Calculated properties

Calculations on lithium cobalt arsenate (LiCoAsO4) (Pnma, #62) with r²SCAN+U yield a formation energy of -1.7 eV per atom.

With r2SCAN meta-GGA, we obtain for HfFeAl (Cmcm) an average volume per atom of 16 Å³ per atom.

Calculations on ThBaSb2 (R-3m, #166) with the RPA on the volume (on r²SCAN's orbitals) yield a V0 (RPA) of 36.87 Å³ per atom.

Calculations on Hf20Si12B (P2/m, #10) with r2SCAN meta-GGA yield a formation energy of -0.8 eV per atom.

With r2SCAN meta-GGA, we obtain for Fe2VGa (Fm-3m) a computed energy gap of 0.0 eV.

Calculations on ScVO3 (Ibca) with r²SCAN+U (remark: the magnetic order is undecided) yield a site magnetic moment (max.) of 1.56 μB, a magnetization of 0.42 T and a min(E_non-FM) − EFM of 0.0 meV per magnetic atom.

Calculations on Th3OsC3 (Cmcm) with r2SCAN meta-GGA yield a crystallographic density Dx of 12.00 g cm⁻³, an energy relative to competing phases of 9 meV per atom, a cohesive energy of the solid of 7.35 eV per atom and a density of states at the Fermi level of 0.57 per eV per atom.

Calculations on Ca4H6O (P63mc) with HSE06 hybrid DFT yield a Young's modulus calculated with HSE06 of 47 GPa, a modulus of rigidity from HSE06 of 18 GPa, a K_HSE06 of 42 GPa and a specific Young's modulus of 24.0 GPa cm³/g.

With r2SCAN meta-GGA, we obtain for NiYSi3 (Cmmm, #65) an average volume per atom of 16 Å³ per atom. Experiment gives NiYSi3 (Amm2) a volume of 16.59 Å³/atom (diffraction).

With r2SCAN meta-GGA, we obtain for SnInZr (I41/amd, #141) a net spin moment of 0.0 μB/atom.

With r2SCAN meta-GGA, we obtain for AlLiGeS4(100) surface (I-4, #82) a γ_surf of 0.6 J m-2.

With r2SCAN meta-GGA, we obtain for ordered K1.5Li1.5P (R-3m, #166) a bulk elastic modulus of 20 GPa.